Computed values

According to PBE+D3(BJ), ZrPt3Se8 (P2/m) (biaxial ε_∥ = +1.6%, (001) plane) has a lattice parameter a of 6.473 Å, a unit-cell parameter b of 3.812 Å, a unit cell dimension c of 10.49 Å, a mass per unit volume of 8.397 g/cm³, an average nearest-neighbor distance of 2.559 Å and a min. Zr–1NN distance of 2.696 Å.
At the DFT-PBE level, Ti5Nb2N7 (C2/m) shows a lattice parameter a of 10.10 Å, a unit-cell parameter b of 3.036 Å, a unit cell dimension c of 9.124 Å, a mass per unit volume of 6.241 g/cm³, an average nearest-neighbor distance of 2.119 Å and an interaxial angle β in the conventional cell of 95.70 degrees.
According to rev-vdW-DF2, Ge2SbS2I3 (Cmcm) (at a pressure of 2 GPa) has a lattice parameter a of 4.088 Å, a unit-cell parameter b of 13.28 Å, a unit cell dimension c of 15.49 Å, a mass per unit volume of 5.623 g/cm³, an average nearest-neighbor distance of 2.738 Å and a min. I–1NN distance of 2.996 Å.
At the DFT-PBEsol level, Ruddlesden–Popper K2NiF4 shows a lattice parameter a of 3.986 Å, a unit cell dimension c of 12.95 Å, a mass per unit volume of 3.436 g/cm³ and an average nearest-neighbor distance of 2.169 Å. As measured, it has a = 3.994, c = 13.04 Å (K2NiF4 type, 80 K).
At the DFT-PBE level, Pt2Si (P6_3/mmc) (at a pressure of 3 GPa) shows a lattice parameter a of 4.075 Å, a mass per unit volume of 15.50 g/cm³, an average nearest-neighbor distance of 2.509 Å, a min. Si–1NN distance of 2.353 Å, a distance from Si to its farthest first-shell neighbor of 2.353 Å and a relative change in volume ΔV/V_0 of -1.677 %. Experimentally, Pt2Si (I4/mmm) at ambient pressure has a density of 16.268 g/cm³ (X-ray).
At the PBE+D3(BJ) level, TiSn2S6 (P-3m1) (biaxial ε_∥ = +1.6%, (0001) plane) shows a lattice parameter a of 3.635 Å, a unit cell dimension c of 16.96 Å, a mass per unit volume of 4.085 g/cm³, an average nearest-neighbor distance of 2.540 Å, a min. Sn–1NN distance of 2.573 Å and a distance from Sn to its farthest first-shell neighbor of 2.574 Å.
According to DFT-r2SCAN, cubic double perovskite Sr2MnMoO6 (Fm-3m) has a lattice parameter a of 7.927 Å, a mass per unit volume of 5.628 g/cm³ and an average nearest-neighbor distance of 2.114 Å. Experimentally, it has a = 7.98 Å ((NH4)3FeF6 type) and a density of 5.516 g/cm³ ((NH4)3FeF6 type, X-ray density).
At the DFT-PBE level, Zn4TeSe3 (P-43m) (at 4 GPa) shows a lattice parameter a of 5.725 Å, a mass per unit volume of 5.539 g/cm³, an average nearest-neighbor distance of 2.466 Å, a min. Te–1NN distance of 2.569 Å, a distance from Te to its farthest first-shell neighbor of 2.569 Å and a relative change in volume ΔV/V_0 of -6.315 %.
According to DFT-PBEsol, SnGe3 (P-6m2) has a lattice parameter a of 4.161 Å, a unit cell dimension c of 13.68 Å, a mass per unit volume of 5.452 g/cm³ and an average nearest-neighbor distance of 2.493 Å.
At the rev-vdW-DF2 level, GeSb2Te4 (R3m) shows a lattice parameter a of 4.282 Å, a unit cell dimension c of 41.23 Å, a mass per unit volume of 6.289 g/cm³, an average nearest-neighbor distance of 2.993 Å and a d_min(Ge–any atom) of 2.853 Å. When GeSb2Te4 (stable, layered, R-3m) is measured, the density is 6.467 g/cm³ (calculated from lattice parameters).
According to DFT-PBE, ordered In0.5Al0.5P (P-4m2) has a lattice parameter a of 4.043 Å, a unit cell dimension c of 5.732 Å, a mass per unit volume of 3.611 g/cm³ and an average nearest-neighbor distance of 2.442 Å.
At the DFT-PBE level, B2 MnNi (Pm-3m) (remark: not the ground state) shows a lattice parameter a of 2.896 Å, a mass per unit volume of 7.769 g/cm³, an average nearest-neighbor distance of 2.508 Å, a min. Ni–1NN distance of 2.508 Å and a distance from Ni to its farthest first-shell neighbor of 2.508 Å. In experiments on it, a = 2.98 Å (diffraction).